Calculated properties

Compound; Symmetry; System; observed; Method; Remark; Result
pyrochlore La2Sn2O7; -; C-for-O substitution (next to 2 Sn), site fraction 1/28; -; GGA-PBEsol; doubtful: two programs disagree under PBEsol; highest spin moment of any atom 1.115 μB
MnPt3O8; -; two-dimensional structure; -; r2SCAN+rVV10; -; highest spin moment of any atom 2.768 μB
V2Cr2GaSe8(110) surface; Imm2; 10.1 Å thick film; -; r2SCAN+rVV10; -; highest spin moment of any atom 2.996 μB
VAlO3(100) surface; P2_1/m; 14.7 Å thick film; -; r²SCAN; not the ground state; highest spin moment of any atom 1.698 μB
double perovskite Ca2FeMoO6(010) surface; -; 5.5 Å thick film; -; GGA-PBEsol; -; highest spin moment of any atom 3.182 μB
YFeF6; Fm-3m; -; -; DFT-LDA; -; highest spin moment of any atom 3.914 μB
MnBiVO5; P1; -; -; r2SCAN+rVV10; -; highest spin moment of any atom 4.307 μB
spinel GeCu2O4; -; Se-for-Cu substitution, site fraction 1/8; -; r²SCAN; not the ground state; highest spin moment of any atom 0.694 μB
CaCoF4; I4_1/a; -; -; PBEsol+U; -; highest spin moment of any atom 2.740 μB
Mn2CuAs2O8; P-1; neutral H interstitial, 26-atom cell; -; DFT-LDA; -; highest spin moment of any atom 4.749 μB
KH2NiPO5; Pmn21; (100) surface, 8.3 Å film; -; HISS; -; highest spin moment of any atom 1.785 μB
FeF3; I4_1/amd; -; FeF3 (pyrochlore, Fd-3m): ordered moment = 3.32 μB (for Fe, neutron diffraction); r²SCAN; -; highest spin moment of any atom 4.154 μB
MgVO3; Cmcm; -; -; LDA+U; -; highest spin moment of any atom 1.028 μB
CuB2C8N8; C2/m; sheet, 1 layer; -; r2SCAN+D3(BJ); -; highest spin moment of any atom 0.754 μB
Na4NpO5; I4/m; -; -; HSE; -; highest spin moment of any atom 1.237 μB
Cs2MnCl6; Fm-3m; -; -; r²SCAN; -; highest spin moment of any atom 3.010 μB
MnPdNi4; F-43m; neutral N interstitial, 24-atom cell; -; HSE; -; highest spin moment of any atom 4.218 μB
V5S8; C2/m; -; ordered moment = 1.5 μB (for V, neutron diffraction); HSE12s; -; highest spin moment of any atom 1.958 μB
ordered CaFeO2Br0.5Cl0.5; Cm; -; -; HSE; -; highest spin moment of any atom 4.179 μB
MnGeO3; C2/c; (001) surface, 10.3 Å film; -; EV93; not the ground state; highest spin moment of any atom 4.554 μB
CuAuF5; C2/c; -; -; DFT-LDA; -; highest spin moment of any atom 0.000 μB
VSe2; P-6m2; two-dimensional structure, 1 monolayer; -; r2SCAN+SOC; -; "highest spin moment of any atom 1.122 μB; largest magnitude of the atomic orbital moment μL 0.009 μB"
Co2Ge3O8(100) surface; C2/m; 14.3 Å thick film; -; r²SCAN; -; highest spin moment of any atom 2.595 μB
Na4CoO4; P-1; -; -; GGA-PBEsol; not the ground state; highest spin moment of any atom 2.912 μB
GdZnPO(11-20) surface; R-3m; 9.7 Å thick film; -; EV93; -; highest spin moment of any atom 6.745 μB
Mn3Ga4; R-3m; (10-11) surface, 3.5 Å film; -; r2SCAN+rVV10; -; highest spin moment of any atom 4.082 μB
Cs2KCuF6; Fm-3m; -; -; N12; -; highest spin moment of any atom 1.013 μB
Cs2KMoBr6; Fm-3m; -; -; DD-r2SCANH; -; highest spin moment of any atom 2.596 μB
Li10C19PO20; Cm; -; -; GGA-PBEsol; -; highest spin moment of any atom 0.127 μB
Mn3PtS8; R-3m; -; -; DFT-LDA; -; highest spin moment of any atom 2.946 μB
NiRhF6; R-3; (10-10) surface, 4.3 Å film; -; HSE12s; -; highest spin moment of any atom 1.830 μB
Mg11CrSi12O36; Imm2; -; -; MS-B86bl; -; highest spin moment of any atom 3.695 μB